| crystal | symmetry | system | method | remark | result | experiment |
|---|---|---|---|---|---|---|
| orthorhombic CdGeAs2 | Amm2, orthorhombic | biaxially strained by -2% in the (001) plane | r2SCAN meta-GGA | - | calculated band gap 0.0 eV | unstrained CdGeAs2 (I-42d): band gap 0.57 eV |
| trigonal Al4PAs2Sb | P3m1, trigonal | - | r2SCAN meta-GGA | - | elastic constant C33 156.2 GPa; elastic constant C44 33.36 GPa; Poisson's ratio (Hill average) 0.261; Vickers hardness (empirical estimate) 6.190 GPa; longitudinal speed of sound in a polycrystal 5.950 km/s; transverse speed of sound in a polycrystal 3.383 km/s | - |
| tetragonal Cs2GeSnI6 | P4/m, tetragonal | - | PET-OMat-S (machine-learned potential) | - | energy of formation -1.0 eV per atom | - |
| rhombohedral LaBi2FeO6 | R3, rhombohedral | at p = 5 GPa | r2SCAN meta-GGA | doubtful | mean electron mass 3.94 electron masses | - |
| tetragonal ordered Sn0.0625Ge0.0625Si0.875 | P-42m, tetragonal | biaxially strained by +1.6% in the (001) plane | DFT (PBE) | - | strain normal to the (001) plane -1.206 % | - |
| CsCl-type CaPd | - | - | DFT (PBEsol) | - | density of states within about 0.2 eV of the Fermi level 0.393 states/eV per atom; melting point 1012 K | - |
| Cu3CoN | R3m | - | DFT-LDA | - | density of states within about 0.2 eV of the Fermi level 0.738 states/eV per atom; largest spin moment on one atom 0.001 μB | - |
| AlAsS4 | Cmmm | - | DFT (PBEsol) | - | density 3.356 g/cm³; mean distance to the nearest neighbour 2.376 Å; lattice constant a 7.823 Å; lattice constant b 7.962 Å; lattice constant c 3.656 Å; mean distance from the As site to its 6 nearest neighbours 2.418 Å | - |
| PtIrCu2 | R3m | - | SevenNet-l3i5 (machine-learned potential) | - | volume 14 Å³ per atom | - |
| Zr2GeSiO8 | Cmm2 | - | DFT (PBEsol) | - | lowest optical phonon at the zone centre (negative if imaginary) -26.48 cm⁻¹; mean electronic relative permittivity 4.825; long-wavelength refractive index (mean over directions) 2.196 | - |
| monoclinic Zr3VS8 | P2/m, monoclinic | - | PBE+D3(BJ) | - | mean distance from the Zr site to its 6 nearest neighbours 2.539 Å | - |
| CdHgSe2 | P-4m2 | -0.5% biaxial strain in the (001) plane | Stillinger-Weber (force field) | without LO-TO splitting | top optical phonon 244 cm⁻¹ | - |
| tetragonal YRu2P2 | I4/mmm, tetragonal | [001] axis strained uniaxially by +2% | PET-OMat-S (machine-learned potential) | - | volume 16 Å³ per atom | - |
| tetragonal CuO | P42/mmc, tetragonal | - | DFT (PBE) | - | lattice constant a 2.946 Å; lattice constant c 5.159 Å; density 5.902 g/cm³; mean distance to the nearest neighbour 1.958 Å | CuO (tenorite, C2/c): density 6.4 g/cm³ |
| Nb2SSe2Te | P3m1 | P3m1 order with 31% unlike pairs | r2SCAN+D3(BJ) | - | density of states within about 0.4 eV of the Fermi level 0.717 states/eV per atom; energy relative to the P3m1 order with 8% unlike pairs 0.201 meV/atom | - |
| cubic Au2Pb | Fd-3m, cubic | biaxially strained by +3.6% in the (110) plane | r2SCAN meta-GGA | - | energy relative to the unstrained cell 16.33 meV/atom; mean in-plane stress, positive in tension 3.059 GPa | - |